Simulation summary

With GGA-PBEsol, we obtain for P substituting for S (5-fold site) in covellite CuS in P63/mmc (1 in 18) a density of states within about 0.4 eV of the Fermi level of 0.336 states/eV per atom.
With mBJ, we obtain for a substitutional Ta impurity at the Mo site in orthorhombic Cr2MoSi6 in C222, #21 (1 in 4) (remark: doubtful: the moment doesn't fit the electron count, so bands are partly filled on this k-mesh) a calculated gap between filled and empty levels of 0.000 eV.
With GGA-PBE, we obtain for rutile vanadium dioxide a lattice constant a of 4.601 Å, a lattice constant c of 2.851 Å, a density of 4.563 g/cm³, a mean distance to the nearest neighbour of 1.931 Å and a shortest distance between two atoms of 1.931 Å. Measurements on it find a = 4.54 Å (rutile, X-ray diffraction) and a density of 4.65 g/cm³ (C4 (rutile type)).
Calculations on monoclinic Ge4O2SeTe in Pm, #6 with r²SCAN+rVV10 yield a calculated band gap of 0.00 eV.
Calculations on a neutral Na-on-Nb antisite (site 2 of 2) in NaLiNb2O6 in R3 (40-atom cell, from the pure elements) with GGA-PBE (remark: doubtful: it includes the strain energy of another functional's geometry) yield a formation energy of 12.54 eV.
With MACE-MPA-0 (machine-learned potential), we obtain for orthorhombic SnCdZnO4 in Pmc2_1, #26 a volume of 12.5 Å³/atom.
With LAK, we obtain for a two-dimensional (2D) nanosheet of trigonal Ge2Sc2S5 in P-3m1, #164 (2 layers) an ionization energy of 6.15 eV.
Calculations on the (1 1 0) surface plane of molybdenum (11.1 Å film) with r²SCAN (remark: doubtful: it includes the strain energy of another functional's geometry) yield a surface energy of 3.05 J/m2. Measurements on Mo (Im-3m) find a mean surface energy of 1.96 J/m² (solid at melting point).
Calculations on the (1 1 0) surface plane of tetragonal AlRu2Ta in P4/mmm, #123 (8.8 Å film) with PET-MAD-S 1.6 (machine-learned potential) yield a surface energy of 2.74 J/m2.
With LDA, we obtain for MnZnPCl in R3m (remark: not the ground state) a largest spin moment on one atom of 4.132 μB.
With SevenNet-l3i5 (machine-learned potential), we obtain for the (11-20) surface plane of rhombohedral AlGaO3 in R3c, #161 (9.8 Å film) a surface energy of 1.50 J/m2.
Calculations on a two-dimensional (2D) nanosheet of orthorhombic MoWSe3Te in Pmc2_1, #26 (2 layers) with PBE+D3(BJ) (remark: doubtful) yield an electron affinity of 4.27 eV.
Calculations on the (1 1 0) surface plane of cubic zirconium nitride (4.8 Å film) with GGA-PBE yield a calculated band gap of 0.00 eV. In experiments on bulk ZrN (Fm-3m), the band gap is 0 eV (a metal, no gap).
With r²SCAN, we obtain for a substitutional I impurity at the Se site (next to 6 Pb) in trigonal SnPb2Se3 in P-3m1, #164 (1 in 12) a lattice constant a of 4.399 Å, a lattice constant c of 10.57 Å, a mean distance from the doped site to its 6 nearest neighbours of 3.295 Å and a change in volume per atom of 2.503 %.
With GGA-PBE, we obtain for the (11-20) surface plane of hexagonal CuRh in P-6m2, #187 (8.0 Å film) (remark: doubtful) a net magnetic moment of 0.00 μB/atom.
With PBE0, we obtain for a neutral Sc interstitial in monoclinic Ta2ScYO8 in P2, #3 (24-atom cell) (remark: doubtful: the moment doesn't fit the electron count, so bands are partly filled on this k-mesh) a calculated widest gap near the Fermi level of 4.052 eV, a calculated gap between filled and empty levels of 0.000 eV, a net spin moment of the cell of 0.750 μB and a largest spin moment on one atom of 0.212 μB.